First-principles data

LDA run on rock-salt ZrN (space group Fm-3m) finished: N(E) within ~0.2 eV of EF = 0.338 states/eV per atom, mean Fermi speed = 10.11 10⁵ m/s
PET-MAD-S 1.6+D3(BJ) (machine-learned potential) run on AgNO2 (space group Imm2), +2.4% uniaxial strain along [100] finished: volume per atom = 13 A^3/atom [expt.: unstrained AgNO2 (Imm2): volume = 14.10 Å³/atom (diffraction)]
PBEsol run on Nb2W3 (space group Fmmm) finished: ΔHf = -0.1 eV/atom
PBEsol+SOC run on Ge5C7 (space group P3m1) finished: N(E) within ~0.4 eV of EF = 0.143 states/eV per atom
HSE06 run on TiSi3O8 (space group P3), on the lattice of GeSi3O8 finished: calculated electronic band gap = 6.1 eV
LDA run on AgCrTe2 (space group R3m) finished: lowest q = 0 optical phonon frequency ν_opt (minus sign if imaginary) = 65.99 cm⁻¹
rev-vdW-DF2 run on MnVN2Br2 (space group P-6m2), -0.75% biaxial strain in the (0001) plane finished: N(E) within ~0.2 eV of EF = 0.509 states/eV per atom, degree of spin polarisation around EF = 34.88 %, maximum spin magnetic moment on a single atom = 4.175 μB, strain energy per atom = 1.297 meV atom⁻¹, mean in-plane stress σ∥ (positive = tensile) = -1.588 GPa
PBE+D3(BJ) run on BiSbTe3 (space group Cm) finished: a-axis length = 15.39 Å, cell length b = 4.276 Å, lattice parameter c = 9.673 Å, D_calc = 7.465 g cm⁻³, average distance from each atom to its closest neighbor = 2.943 Å, β (conventional cell) = 94.16 deg
PBE run on PtCuAl2 (space group P2/m) finished: calculated electronic band gap = 0.0 eV
PBEsol run on chalcopyrite CuGaSe2 (space group I-42d), -0.8% biaxial strain in the (001) plane finished: volume per atom = 22 A^3/atom [expt.: unstrained CuGaSe2 (I-42d): volume = 21.76 Å³/atom (293 K, diffraction)]
r2SCAN run on cubic Laves phase LaAl2 finished: N(E) within ~0.2 eV of EF = 0.571 states/eV per atom
PBE run on Ge2Sc2S2Te3 (space group Cm), at 3 GPa finished: calculated minimum direct band gap = 0.443 eV
PBEsol run on SnBrI, 2D sheet, on the lattice of PbBrI finished: calculated electronic band gap = 2.0 eV
PBEsol run on Co3Ni2Si10 (space group Immm), +2% biaxial strain in the (001) plane finished: N(E) within ~0.4 eV of EF = 0.229 states/eV per atom, strain energy per atom = 9.662 meV atom⁻¹, mean in-plane stress σ∥ (positive = tensile) = 6.347 GPa
r2SCAN+rVV10 run on CdCuO2 (space group P4/mmm) finished: mean Fermi speed = 6.374 10⁵ m/s
PBE run on InGaAl4Sb6 (space group P3m1), +1.6% biaxial strain in the (0001) plane (remark: doubtful: the gap is so narrow that the bands may be crossed or inverted) finished: calculated minimum direct band gap = 0.066 eV
r2SCAN run on cubic SrRuO3 (space group Pm-3m) finished: magnetic moment per atom = 0.4 Bohr magnetons per atom [expt.: SrRuO3 (orthorhombic perovskite, Pnma): saturation moment per atom = 0.28 μB]
PBEsol run on CdZnSe2 (space group P3m1), at 4 GPa finished: lowest q = 0 optical phonon frequency ν_opt (minus sign if imaginary) = 31.66 cm⁻¹
LDA run on W2MoSnS8 (space group P-6m2) finished: N(E) within ~0.4 eV of EF = 0.094 states/eV per atom
PBEsol+SOC run on TiWN2 (space group P-6m2), +1% biaxial strain in the (0001) plane finished: mean Fermi speed = 2.601 10⁵ m/s
PET-OMAD-S (machine-learned potential) run on ordered GaAs0.6Sb0.4 (space group Cm) finished: volume per atom = 25 A^3/atom
r2SCAN run on B4 MgO, +1% biaxial strain in the (11-20) plane finished: volume per atom = 12 A^3/atom [expt.: unstrained MgO (Fm-3m): volume = 9.33 Å³/atom (diffraction)]
SevenNet-l3i5 (machine-learned potential) run on SrTl (space group Pm-3m) finished: bulk modulus B0 = 26 GPa
PET-OMat-S (machine-learned potential) run on V2RuNiSi2 (space group R3m) finished: lowest q = 0 optical phonon frequency ν_opt (minus sign if imaginary) = 123.3 cm⁻¹
revPBE run on BaAl2HfO6 (space group P4/mmm), at 5 GPa finished: electron effective mass m* = 0.53 m_e
EAM (force field) run on Co2AgCu2 (space group C2/m), +2% uniaxial strain along [001] finished: strain energy per atom = 0.616 meV atom⁻¹, uniaxial tensile stress (negative in compression) = 0.720 GPa
EAM (force field) run on TiMo3 (space group Pm-3n) finished: modulus of rigidity (Hill average) = 110.3 GPa, VRH-averaged elastic modulus E = 284.7 GPa, second-order elastic constant C11 = 417.9 GPa, second-order elastic constant C12 = 131.7 GPa, second-order elastic constant C44 = 92.53 GPa
PBE run on K3Ta2NbO9 (space group P4/mmm), +4.5% shear strain between [100] and [001] finished: electron effective mass m* = 0.39 m_e
LDA run on hcp Re (space group P6_3/mmc), +0.75% biaxial strain in the (0001) plane finished: volume per atom = 14 A^3/atom [expt.: unstrained Re (P63/mmc): volume = 14.71 Å³/atom (diffraction)]
WC run on HfZr4Ti3Si8 (space group Pm), +0.75% biaxial strain in the (001) plane finished: N(E) within ~0.4 eV of EF = 0.372 states/eV per atom
PET-MAD-S 1.6 (machine-learned potential) run on MgZnSSe (space group R3m) finished: ΔHf = -1.3 eV/atom
r2SCAN run on ordered Hf0.5Ti0.5O2 (space group P2_1), +2% uniaxial strain along [001] finished: volume per atom = 11 A^3/atom